[GGA-PBE] HfZrRe2Si2 (Amm2), -1.5% uniaxial strain along [100]: lattice constant a = 6.733 Å, lattice constant b = 12.14 Å, lattice constant c = 7.009 Å, density = 12.14 g/cm³, mean distance to the nearest neighbour = 2.588 Å, shortest distance from Zr to its first shell of neighbours = 2.716 Å
[rVV10] InGa3Se4 (P3m1): bulk modulus = 30 GPa
[MACE-MPA-0 (machine-learned potential)] monoclinic Sc2GaAlO6 (Cm, #8) (remark: without LO-TO splitting): highest zone-center phonon = 718 cm-1
[PBE+D3(BJ)] GaBNAs (P-6m2), at 0.5 GPa: volume = 17 Å³/atom
[PET-MAD-S 1.6 (machine-learned potential)] Ga2AsSb (P3m1): lowest optical phonon at the zone centre (negative if imaginary) = 56.30 cm⁻¹
[r²SCAN] cubic K3Sr (Pm-3m, #221): formation energy = 0.1 eV/atom
[r2SCAN+rVV10] rutile CoF2: largest spin moment on one atom = 2.591 μB [measured: ordered moment = 2.57 μB (for Co, at a low temperature)]
[rSCAN] rhombohedral MnPSe3 (R-3, #148), at 2 GPa: largest spin moment on one atom = 4.202 μB [measured: MnPSe3 (R-3) at ambient pressure: ordered moment = 4.74 μB (for Mn, 4.2 K, neutron powder diffraction)]
[GGA-PBEsol] orthorhombic Pd3Nb2Se8 (Pbam, #55), +1% biaxial strain in the (001) plane (remark: doubtful): hole mass (harmonic mean over directions) = 0.935 m_e
[EAM (force field)] tetragonal Ag2CoAl (P4/mmm, #123): volume = 15 Å³/atom
[GGA-PBEsol] tetragonal Nb3Mo3C4 (P4mm, #99), +0.8% biaxial strain in the (001) plane: volume = 12 Å³/atom
[DFT-LDA] orthorhombic Hf3TiO8 (Amm2, #38) (remark: doubtful: it includes the strain energy of another functional's geometry): formation energy = -3.9 eV/atom
[GGA-PBE] orthorhombic Ag2Tl2AsCl (Pmn2_1, #31): longest distance from Ag to its first shell of neighbours = 2.717 Å
[PBE+D3(BJ)] hexagonal SiC (P6_3/mmc, #194): density of states within about 0.2 eV of the Fermi level = 0.112 states/eV per atom, energy relative to the P63mc structure = 713.9 meV/atom
[GGA-PBEsol] orthorhombic SnGe2SiO8 (Pmmm, #47): theoretical smallest direct gap = 1.302 eV
[GGA-PBEsol] ScInAl2O6 (R3): volume = 10 Å³/atom
[GGA-PBEsol] rhombohedral MgTiNi2Bi2 (R3m, #160), -2% biaxial strain in the (0001) plane: energy relative to the unstrained cell = 9.219 meV/atom, mean in-plane stress, positive in tension = -3.858 GPa
[AM05] lead-tin yellow type I (Pb2SnO4) (P4_2/mbc, #135), at 6 GPa: theoretical band gap = 2.0 eV
[GGA-PBEsol] rhombohedral LiTaO3 (R-3c, #167): volume = 11 Å³/atom [measured: LiTaO3 (R3c): volume = 10.57 Å³/atom (293 K, diffraction)]
[GGA-PBE] InYAl2N4 (P-42m), +1% biaxial strain in the (110) plane: hole mass (harmonic mean over directions) = 1.432 m_e, energy relative to the unstrained cell = 2.157 meV/atom, mean in-plane stress, positive in tension = 2.835 GPa
[SevenNet-0 (machine-learned potential)] monoclinic Sn2Ge3Si3 (Pm, #6): shear modulus (Hill average) = 17.33 GPa, Young's modulus (Hill average) = 47.16 GPa
[MACE-MPA-0 (machine-learned potential)] orthorhombic ZrPtSi2 (Pmn2_1, #31), +3% biaxial strain in the (001) plane: energy relative to the unstrained cell = 19.66 meV/atom, mean in-plane stress, positive in tension = 6.387 GPa
[PBE+D3(BJ)] Sn2SSe3 (P-3m1), +1.5% biaxial strain in the (0001) plane (remark: doubtful): hole mass (harmonic mean over directions) = 0.613 m_e
[GGA-PBE] Sr2ZnWO6 (P21/c), +1.5% biaxial strain in the (001) plane, other dimensions held: theoretical smallest direct gap = 3.259 eV
[PET-OMat-S (machine-learned potential)] KInSe2 (I-42d), +1% biaxial strain in the (001) plane: energy relative to the unstrained cell = 0.667 meV/atom, mean in-plane stress, positive in tension = 0.334 GPa
[GGA-PBE] HfWO5 (I4mm) (remark: doubtful): hole mass (harmonic mean over directions) = 1.640 m_e
[GGA-PBE] Sr2HfTiO6 (I4/m) (remark: doubtful: it includes the strain energy of another functional's geometry): formation energy = -3.2 eV/atom
[GGA-PBEsol] w-BN (P6_3mc, #186), +2.25% shear strain between [1-100] and [11-20] (remark: without LO-TO splitting): highest zone-center phonon = 1118 cm-1 [measured: unstrained BN (hexagonal, AA' stacking, P63/mmc): highest zone-centre phonon = 1366 cm⁻¹ (Raman spectroscopy)]
[GGA-PBE] D03 Cu3Al (remark: doubtful): Poisson's ratio (Hill average) = 0.381
[DFT-LDA] GeZrCSn (R3m): volume = 21 Å³/atom
[MACE-MPA-0 (machine-learned potential)] triclinic Pb2B2O5 (P-1, #2): formation energy = -2.0 eV/atom
[SCAN] Zr2Fe (I4/mcm), +0.5% uniaxial strain along [100]: density of states within about 0.2 eV of the Fermi level = 0.846 states/eV per atom